Computed values

compound & space group & case & observed & method & remark & result \\
\hline
Al1 La1 O6 Sc2 & No. 123 & - & - & LAK & doubtful & DOS near E_F (about ±0.2 eV) 0.148 states/eV per atom \\
Ag1 C2 Co6 Ti1 & No. 123 & - & - & DFT-PBEsol & - & volumetric mass density 8.469 g/cc; mean nearest-neighbor separation 2.015 angstrom; unit-cell parameter a 3.723 angstrom; c-axis lattice parameter 7.546 angstrom; mean Ag-site bond distance (CN = 12) 2.715 angstrom \\
WMoS3Se & Cm & -1% biaxial strain in the (100) plane & - & PBE+D3(BJ) & - & unit-cell parameter a 25.20 angstrom; lattice constant b 3.151 angstrom; c-axis lattice parameter 5.458 angstrom; volumetric mass density 7.142 g/cc; mean nearest-neighbor separation 2.417 angstrom; smallest first-neighbour distance of tungsten 2.389 angstrom \\
O6 Ru1 Sr2 Ta1 & No. 123 & - & - & MACE-MPA-0 (machine-learned potential) & - & incompressibility 159 GPa \\
Hf1 O8 Si3 & No. 65 & - & - & DFT-PBEsol & - & enthalpy of formation -2.94 eV/atom \\
Cd4 Hg1 S2 Te3 & No. 8 & (100) in-plane biaxial strain of -2% & - & DFT-PBE & - & E_strained − E_unstrained 5.338 meV atom⁻¹; half-trace of the in-plane stress tensor (compression negative) -1.247 GPa \\
BaPbTi2O6 & Fm-3m & - & - & PET-MAD-S 1.6 (machine-learned potential) & - & V/N 12.4 A^3/atom \\
CoNiAl2 & P4/mmm & - & - & DFT-PBEsol & - & DOS near E_F (about ±0.2 eV) 0.576 states/eV per atom; Fermi-surface average of v_F 3.843 10⁵ m/s \\
Ge1 Mg2 O6 Si1 & No. 9 & under uniaxial strain of +1.2% in the [010] direction & - & HSE06@PBE & - & calculated band gap 5.52 eV \\
B2 Co1 Ni3 & No. 42 & - & - & WC & - & calculated band gap 0.00 eV \\
B2 cesium chloride & - & - & electronic permittivity 2.6 (table mostly at 300 K) & DFT (LDA) & - & average electronic part of the relative permittivity 3.170 \\
FeCoNi & P3m1 & - & - & DFT-PBEsol & - & V/N 10.7 A^3/atom \\
Hg1 Mg2 Se4 Zn1 & No. 99 & - & - & DFT-PBEsol & - & V/N 21.3 A^3/atom \\
ZnGeN2 & P-6m2 & at 6 GPa & - & DFT (LDA) & - & Fermi-surface average of v_F 4.490 10⁵ m/s \\
h-boron nitride & - & under uniaxial strain of +1.6% in the [1-100] direction & unstrained BN (hexagonal, P63/mmc): band gap 6.4 eV (approximate) & rev-vdW-DF2 & - & calculated band gap 3.42 eV \\
AgCoAl & I4mm & +1.5% biaxial strain in the (001) plane & - & MACE-MPA-0 (machine-learned potential) & - & min. optical phonon freq. at Γ (imag. as negative) 104.8 cm-1 \\
Ga4 N1 Sb3 & No. 38 & - & - & DFT (LDA) & - & V/N 22.9 A^3/atom \\
Cs2BaSnI6 & P4/m & +1% biaxial strain in the (001) plane & - & DFT-PBEsol & - & unit-cell parameter a 8.808 angstrom; c-axis lattice parameter 6.525 angstrom; volumetric mass density 4.210 g/cc; mean nearest-neighbor separation 3.325 angstrom; smallest first-neighbour distance of iodine 3.128 angstrom; maximum first-shell I–neighbour separation r_max 3.389 angstrom \\
Hf1 Nb1 O8 Zr2 & No. 115 & (001) in-plane biaxial strain of +0.75% & - & DFT-PBE & - & out-of-plane strain normal to (001) -0.337 % \\
Fe3 Na3 Ni1 O8 & No. 166 & - & - & DFT-PBE & doubtful: it includes the strain energy of another functional's geometry & enthalpy of formation -1.29 eV/atom \\
CrTiCN & R3m & - & - & revPBE & - & DOS near E_F (about ±0.2 eV) 0.547 states/eV per atom; Fermi-surface average of v_F 3.137 10⁵ m/s; spin polarisation of the electronic states near the Fermi level 42.56 %; largest single-site spin moment (m_max) 2.269 μ_B \\
WMoO6 & Cmm2 & - & - & revTPSS & doubtful & m_e* 0.41 m_0 \\
Bi1 Ga1 In2 Sb2 & No. 8 & - & - & DFT-PBE & - & incompressibility 36 GPa \\
aluminum nitride & No. 216 & under uniaxial strain of -2% in the [001] direction & - & CHGNet 0.3.0+D3(BJ) (machine-learned potential) & - & E_strained − E_unstrained 1.207 meV atom⁻¹; longitudinal stress in uniaxial tension (+) or compression (−) -1.561 GPa \\
Ga1 N4 Sc1 Y2 & No. 160 & - & - & DFT-PBE & - & directionally averaged hole effective mass (harmonic mean) 0.603 m_0 \\
2H-tungsten diselenide & No. 194 & (0001) in-plane biaxial strain of +3% & unstrained WSe2 (layered bulk crystal, P63/mmc): band gap 1.32 eV (scanning tunnelling spectroscopy) & PBE0@PBE & - & calculated band gap 1.90 eV \\
cadmium sulphide & No. 156 & (0001) in-plane biaxial strain of +1.5% & unstrained CdS (phase not stated): density 4.82 g/cm³ (single crystal, hexagonal, class 6mm) & DFT-r2SCAN & - & unit-cell parameter a 4.224 angstrom; c-axis lattice parameter 33.48 angstrom; volumetric mass density 4.638 g/cc; mean nearest-neighbor separation 2.556 angstrom; smallest first-neighbour distance of sulfur 2.555 angstrom; maximum first-shell S–neighbour separation r_max 2.565 angstrom \\
cobalt(II) chloride & - & sheet, uniaxially strained by +1.5% along a shortest lattice vector, transverse dimensions unchanged & - & PW91 & - & largest single-site spin moment (m_max) 2.517 μ_B; E_strained − E_unstrained 0.874 meV atom⁻¹; uniaxial stress (tension positive) 0.530 N/m \\
cubic BTO & - & - & - & PET-OMat-S (machine-learned potential) & - & total-energy difference E − E_Amm2 14.84 meV atom⁻¹ \\
S1 Se1 Sn4 Te2 & No. 6 & (001) in-plane biaxial strain of +0.8% & - & DFT-r2SCAN & - & V/N 30.7 A^3/atom \\
lead hafnate & No. 38 & (100) in-plane biaxial strain of +2.4% & - & DFT-PBEsol & - & directionally averaged hole effective mass (harmonic mean) 0.583 m_0; E_strained − E_unstrained 12.78 meV atom⁻¹; half-trace of the in-plane stress tensor (compression negative) 5.761 GPa \\
hcp Ni & P63/mmc & - & Ni (phase not stated): bulk modulus 186 GPa (measurement temperature between 1 and 300 K) & DFT-PBE & - & incompressibility 196 GPa \\